wurtzite manganese(II) oxide by r²SCAN → atomic volume 13 Å³/atom; vs expt.: volume = 13.26 Å³/atom (diffraction)
Fe2Lu (P63/mmc) by r²SCAN → calculated density 10.06 g/cm^3, signed distance to the hull of all other phases (positive above) 20 meV per atom, E_coh 4.60 eV per atom, density of states at the Fermi energy 0.97 per eV per atom
Ba2Bi2O2Te3 (C2/m) by r²SCAN+rVV10 → shear modulus 21 GPa, modulus of elasticity in tension 54 GPa
osarsite (OsAsS) (P21/c) by HSE → computed minimum direct energy gap 2.16 eV
Ga4Mn3Ni9 (P4/mmm) by r²SCAN → highest magnetic moment on any atom 3.62 Bohr magnetons, μ0M 0.95 T, absolute DOS spin polarization at EF 0.00 %, energy change from FM to the most stable non-FM ordering 24.3 meV per magnetic atom
Bi5Cu2O12 (C2/m) by r²SCAN → shear modulus 47 GPa, modulus of elasticity in tension 126 GPa
yttrium disilicate (Y2Si2O7) (Fd-3m) by HSE → ΔEf -3.2 eV per atom
Cu2Ga2S3Te (C2) by r²SCAN+rVV10 → shear modulus 35 GPa, modulus of elasticity in tension 92 GPa
La2NiO6Zn (R-3) by r²SCAN+U → ΔEf -2.6 eV per atom
CuS4Ta2 (P3m1) by r²SCAN+rVV10 → atomic volume 18 Å³/atom
AlFeY (Imma) by r²SCAN → computed band gap 0.0 eV
H7KMg2Na2 (I4/mmm) by r²SCAN+rVV10 → compression modulus 35 GPa
Cu3LiSi (R3m) by the RPA on formation and cohesion (on r²SCAN's orbitals) → energy of formation from the elements within the RPA -0.109 eV per atom, RPA cohesive energy 3.24 eV per atom
Ga3Sr2 (Immm) by r²SCAN → ΔEf -0.4 eV per atom
MgP4Si2Zn (I-4) by AFQMC on the volume (with the RPA's size correction) → bulk modulus K calculated with AFQMC 83.6 GPa, AFQMC equilibrium volume 19.86 Å³/atom, volume correction ΔV/V from AFQMC -0.2 %
AlSiCN (Pca21) by r²SCAN → shear modulus 160 GPa, modulus of elasticity in tension 385 GPa
LiN3Si2 (Cmc21) by AFQMC on cohesion (with the RPA's size correction) → cohesive energy from auxiliary-field quantum Monte Carlo 5.617 eV per atom, relative correlation contribution to the cohesive energy 36 %
S2SeY2 (Immm), (0 1 1) surface plane by r²SCAN+rVV10 → IP 6.2 eV
As3PSi2Zn2 (C2) by r²SCAN → magnetization M 0.0 μB/atom
Mn3Ni (P63/mmc) by r²SCAN → shear modulus 65 GPa, modulus of elasticity in tension 163 GPa
Mg2Sn (P-62m), (10-11) surface by r²SCAN → γ_surf 0.6 J m-2
Ga2GeTe (I-42d) by r²SCAN+rVV10, at 300 K with vibrations → r2SCAN volume at 300 K including vibrational effects 26.36 Å³/atom
AlGaMgTe4 (I-4) by r²SCAN+rVV10 → atomic volume 32 Å³/atom
In2SbP (I-42d) by r²SCAN, at 300 K with vibrations → r2SCAN volume at 300 K including vibrational effects 30.28 Å³/atom
layered LiMoO2 (R-3m) by r²SCAN+rVV10 → shear modulus 115 GPa, modulus of elasticity in tension 287 GPa
NdAu3In3 (Pmmn) by r²SCAN (remark: 4f moments left out) → magnetization M 0.0 μB/atom
Ca3Ge (Pm-3m) by r²SCAN → ΔEf -0.4 eV per atom
Rb3Mg2H7 (I4/mmm) by HSE → computed minimum direct energy gap 4.69 eV
CuFe3Pd4 (P4/mmm) by r²SCAN (remark: the magnetic order is undecided) → highest magnetic moment on any atom 3.31 Bohr magnetons, μ0M 1.15 T, absolute DOS spin polarization at EF 57 %, energy change from FM to the most stable non-FM ordering 4 meV per magnetic atom
YNiSb (F-43m) by the RPA on a second structure type (on r²SCAN's orbitals) → RPA total energy of the ZrBeSi-type polymorph relative to this structure 95 meV per atom
GeK2OS2 (P21/c) by r²SCAN → atomic volume 25 Å³/atom
rock-salt tin telluride (Fm-3m) by GGA-PBEsol → compression modulus 48 GPa; vs expt.: bulk modulus = 37.8 GPa (isotropic average of measured elastic constants)